First-principles data

In experiments on PbS0.5Se0.5 (alloy, Fm-3m), the band gap is 0.33 eV (300 K). With rSCAN, we obtain for Pb2 S1 Se1 in P4/mmm a calculated electronic band gap of 0.5 eV.